DFT results

## C3H9In in P42/n
HSE06+D3(BJ) results
wavenumber of the lowest-lying optical phonon at the Brillouin zone centre (negative if imaginary): -105.0 1/cm

## SrAg2GeS2Se2 in #1, P1 atomic arrangement with 56% mixed pairs
PET-OMAD-S (machine-learned potential) results
Hill-averaged shear modulus G_H: 15.80 GPa
aggregate Young's modulus Y (VRH): 42.25 GPa
ω_max(Γ) of the simulation cell: 368.3 1/cm
energy relative to the ordered C2 structure: 1.666 meV atom⁻¹
Poisson's ratio (Voigt–Reuss–Hill average): 0.337
longitudinal sound velocity v_l (polycrystalline): 3.465 km s⁻¹

## Pb4SnS3Se2 in #139
N12 results
cell volume per atom: 27 A^3/atom

## Sn2Te3 in #166, ε_biax = +1.5% in the (0001) plane
rVV10 results
DOS within ~0.2 eV of E_F: 0.534 states/eV per atom
E_strained − E_unstrained: 1.698 meV atom⁻¹
avg. in-plane stress (+ = tension): 0.460 GPa

## In2GaP2As in #71
TASK results
DOS within ~0.2 eV of E_F: 0.471 states/eV per atom

## Ba2YFe3O8 in #123, ε_biax = -1.5% in the (100) plane
HSE06 results
net magnetization: 1.1 μB per atom

## Hf3Nb3Pt2 in #25
PET-OMat-S (machine-learned potential) results
cell volume per atom: 19 A^3/atom

## Au2In2Bi in #164, lattice fixed to that of Au2In2Sb
PBEsol results
remark: doubtful: the k-mesh, or the interpolation on it, may be too coarse
DOS within ~0.2 eV of E_F: 0.383 states/eV per atom

## ScHf5 in #8, at 1 GPa
PBEsol results
calculated band gap: 0.0 eV

## Ta2VSiC4 in #156
PBEsol results
DOS within ~0.2 eV of E_F: 0.539 states/eV per atom

## Mn5Fe2Pt7 in #123
PBEsol results
remark: not the ground state
DOS within ~0.4 eV of E_F: 0.787 states/eV per atom
spin polarization ratio near the Fermi energy: -21.85 %
C11: 189.0 GPa
C12: 242.3 GPa
C13: 150.8 GPa
C33: 296.9 GPa

## ordered Hf0.5Ti0.5As0.5P0.5 in #186
r2SCAN results
cell volume per atom: 18 A^3/atom

## Co3Si2 in #123
PBEsol results
cell volume per atom: 10 A^3/atom

## Au2SnSb2 in R-3m, +3% biaxial strain in the (0001) plane, other dimensions held
r2SCAN results
DOS within ~0.2 eV of E_F: 0.449 states/eV per atom
E_strained − E_unstrained: 21.48 meV atom⁻¹
avg. in-plane stress (+ = tension): 4.391 GPa

## TiNi4Al3 in I4/mmm, on the lattice of TiNi4In3
BEEF-vdW results
DOS within ~0.2 eV of E_F: 0.547 states/eV per atom

## Fe2Au6Cu in #12
MACE-MPA-0 (machine-learned potential) results
cell volume per atom: 16 A^3/atom

## wurtzite gallium phosphide in #186, shear strain of +2.25% between the [1-100] and [11-20] directions
HSE06 results
calculated band gap: 2.0 eV
measured: GaP (wurtzite, P63mc): band gap = 2.13 eV (nanostructure, 4 K)

## MnCuS2 in #166
PBEsol results
calculated band gap: 0.0 eV

## CeTeF in #129
SevenNet-l3i5 (machine-learned potential) results
C44: 17.29 GPa
Poisson's ratio (Voigt–Reuss–Hill average): 0.318
longitudinal sound velocity v_l (polycrystalline): 3.299 km s⁻¹
transverse sound velocity v_t of the polycrystalline aggregate: 1.704 km s⁻¹
θ_D^el: 200.3 K

## ordered In0.5Ga0.5Te in #140
PBEsol results
formation energy per atom: -0.3 eV per atom

## ScGa2AlN4 in Pm
PBE0 results
calculated band gap: 4.7 eV

## HfTiZr4Si4 in P4/m
PET-OMat-S (machine-learned potential) results
wavenumber of the lowest-lying optical phonon at the Brillouin zone centre (negative if imaginary): 108.7 1/cm

## La3ScTi5Ga6 in #22
MACE-MPA-0 (machine-learned potential) results
bulk modulus: 60 GPa

## Sc4AlSiNO8 in P21/c, on the lattice of Y4AlSiNO8
PBEsol results
mean nearest-neighbor separation: 1.863 Å
mean radius of the first coordination shell around the scandium site: 2.309 Å

## L12 TiCo3, uniaxial strain ε = -0.75% along [111]
PBEsol results
remark: doubtful
DOS within ~0.2 eV of E_F: 1.310 states/eV per atom
spin polarization ratio near the Fermi energy: -20.74 %
largest atomic spin magnetic moment: 0.208 μB
E_strained − E_unstrained: -6.195 meV atom⁻¹
σ_uniaxial (tensile > 0): -0.788 GPa

## ScGaAl2N4 in P1
SevenNet-l3i5 (machine-learned potential) results
formation energy per atom: -1.2 eV per atom

## CaNiCl6 in #148
LDA results
remark: doubtful
orientationally averaged effective hole mass (harmonic average): 5.206 mₑ

## Sc4RhCo2Ag in #166
HSE06 results
calculated band gap: 0.0 eV

## MgGeO3 in P21/m, -3% uniaxial strain along [010]
HSE06+D3 results
cell volume per atom: 12 A^3/atom
measured: unstrained MgGeO3 (C2/c): volume = 10.88 Å³/atom (293 K, diffraction)

## Zr2NiSi3 in #69
vdW-DF2 results
formation energy per atom: -0.5 eV per atom

## AuCu4Ni2 in #2
optB86b-vdW results
remark: doubtful: it includes the strain energy of another functional's geometry
formation energy per atom: 0.0 eV per atom

## AgCuZnSiS4 in #82
r2SCAN results
formation energy per atom: -0.6 eV per atom